Calculated properties

monoclinic Fe5Ir6Ga (C2/m) was studied in PBEsol (remark: not the ground state), where its volume per atom equals 12.7 Å³ per atom.

hexagonal Zr4GaSnC2(11-20) surface (P-6m2) (8.3-Å-thick slab) was studied in PET-OMAD-S (machine-learned potential), where its surface energy σ equals 2.01 J/m^2.

KRh2P2 (I4/mmm) was studied in r2SCAN, where its formation energy equals -0.85 eV per atom.

Within SCAN, ScTeI (P3m1) is found to have a calculated electronic band gap of 1.61 eV.

Within MS0, tetragonal V3W (P4/mmm) is found to have a density of states within about 0.4 eV of the Fermi energy of 1.345 states/eV per atom.

Within SOGGA, a neutral missing Zr atom (VZr) (site 3 of 5) in tetragonal ordered Zr3In0.25Al0.75 (P4/mmm) (32-atom simulation cell, with respect to the elemental phases) (remark: doubtful: it includes the strain energy of another functional's geometry) is found to have a defect formation enthalpy ΔHf of 2.49 eV.

orthorhombic Fe2CoNi3(010) surface (Cmmm) (20.9-Å-thick slab) was studied in r2SCAN, where its density of states within about 0.2 eV of the Fermi energy equals 0.627 states/eV per atom, its spin polarisation in the vicinity of the Fermi level equals -53.50 % and its highest spin moment of any atom equals 3.257 μ_B.

monoclinic Ag2Se3STa2O14 (Pm) was studied in MACE-MPA-0+D3(BJ) (machine-learned potential), where its volume per atom equals 14.4 Å³ per atom.

Within HSE06, monoclinic Cu4Zn2SiGeS8 (C2) is found to have a calculated electronic band gap of 2.15 eV.

Within WC, SrPdIn4 (P21/m) is found to have a density of states within about 0.4 eV of the Fermi energy of 0.404 states/eV per atom.

Within PBEsol, monoclinic CuGe2As3 (Cc) is found to have an incompressibility of 72 GPa.

trigonal PtPd2Te6 (P-3m1) was studied in HSE06, where its density of states within about 0.4 eV of the Fermi energy equals 0.365 states/eV per atom.

hexagonal Y2AuCuSi2(11-20) surface (P-6m2) (6.3-Å-thick slab) was studied in r2SCAN, where its average nearest-neighbor distance ⟨dNN⟩ equals 2.575 angstrom, its slab thickness between the outermost nuclei equals 4.724 angstrom and its minimum distance between any two atoms equals 2.347 angstrom.

tetragonal Ca2RhPt3Ga4 (P-4m2) was studied in PBEsol, where its density of states within about 0.4 eV of the Fermi energy equals 0.408 states/eV per atom.

Within PET-MAD-S 1.6 (machine-learned potential), Zr substituting for Hf in MgHfPt2Bi2 (Fdd2) (1 in 4) is found to have a substitution energy of -0.21 eV.

Within HSE06, trigonal BaMgAu2Al2 (P-3m1) is found to have a calculated electronic band gap of 0.00 eV.

Within r2SCAN, the (11-20) surface of PtPdNi2 (R3m) (8.0 Å film) is found to have an average nearest-neighbor distance ⟨dNN⟩ of 2.499 angstrom, a slab thickness between the outermost nuclei of 6.867 angstrom and a minimum distance between any two atoms of 2.357 angstrom.

Within BLYP, Al substituting for Sn (next to 3 S and 3 Te) in Pb4Sn3S2Te5 (P1) (1 in 6) (remark: doubtful: it includes the strain energy of another functional's geometry) is found to have a substitution energy of -0.42 eV.

A neutral missing Al atom (VAl) in triclinic In3AlAs2Sb2 (P1) (32-atom simulation cell, with respect to the elemental phases) was studied in r2SCAN, where its defect formation enthalpy ΔHf equals 3.36 eV.

Within HSE06, a neutral Sn antisite on the Sb site (SnSb) in monoclinic Au5Sn2Sb2 (C2/m) (27-atom simulation cell, with respect to the elemental phases) (remark: doubtful: it includes the strain energy of another functional's geometry) is found to have a defect formation enthalpy ΔHf of -0.30 eV.

Within PBEsol+D3(BJ), a 2D sheet of orthorhombic CuZnBi (Cmcm) (1L nanosheet) is found to have a calculated electronic band gap of 0.00 eV.

C substituting for S (CS) in orthorhombic InS (Pnnm) (x_C = 6.25%) was studied in HSE06, where its lattice parameter a equals 5.011 angstrom, its lattice parameter b equals 10.45 angstrom, its c lattice constant equals 3.932 angstrom, its ⟨d⟩ from the doped site to its 3 NNs equals 2.226 angstrom and its atomic volume change ΔΩ/Ω0 equals 0.718 %.

A 2D sheet of hexagonal NiO2 (P63mc) (2L) was studied in rVV10, where its conduction-band effective mass equals 0.91 mₑ.

Within HSE06, the (11-20) surface of VMo2C2 (R-3m) (8.9 Å film) is found to have a calculated electronic band gap of 0.00 eV.

Within PBEsol, monoclinic CoNi2(010) surface (C2/c) (11.0-Å-thick slab) is found to have a density of states within about 0.2 eV of the Fermi energy of 1.275 states/eV per atom, a spin polarisation in the vicinity of the Fermi level of -75.46 % and a highest spin moment of any atom of 1.967 μ_B.

A neutral O vacancy (next to 2 Ru) in LiBa3Ru2O9 (P-3m1) (30-atom cell, from the pure elements) was studied in SevenNet-0 (machine-learned potential), where its defect formation enthalpy ΔHf equals 1.89 eV.

Within PBEsol, orthorhombic MoPt2SiGe2 (Pmc21) is found to have a lowest zone-centre optic mode frequency (negative when imaginary) of 71.01 cm⁻¹.

monoclinic Hg3Zn4Te7 (Cm) was studied in optB86b-vdW, where its calculated gap between the highest occupied and lowest unoccupied levels equals 0.000 eV.

Sb2S3 (P21/c) was studied in HSE06+D3, where its volume per atom equals 27.2 Å³ per atom. Experiment gives Sb2S3 (Pnma) a volume of 24.41 Å³/atom (diffraction).

Within PBEsol, tetragonal Y2PdAg(110) surface (P4/mmm) (5.0-Å-thick slab) is found to have a surface energy σ of 1.04 J/m^2.

hexagonal ScCu3Ga2(10-10) surface (P63/mmc) (10.7-Å-thick slab) was studied in LDA, where its work function Φ equals 4.79 eV.

Within r2SCAN, monoclinic Au4Ag2Li2Cd (C2/m) is found to have a density of states within about 0.4 eV of the Fermi energy of 0.252 states/eV per atom and a ΔE_mix vs. C2/m Au4Ag2Li3 and C2/m Au4Ag2Cd3 of -11.51 meV per atom.